At the GLLB-SC level, defect chalcopyrite HgGa$_{2}$Se$_{4}$ (+1% uniaxial strain along [001]) shows a reciprocal of the direction-averaged inverse hole effective mass of 0.300 m₀.
According to BEEF-vdW, C$_{34}$H$_{42}$N$_{6}$NiS$_{4}$ (P$\bar{1}$) (at 1.5 GPa) (remark: doubtful: the cell isn't fully relaxed) has a V/N of 9.8 Å³ per atom. Measurements on C34H42N6NiS4 (P-1) at ambient pressure find a volume of 10.96 Å³/atom (296 K, diffraction).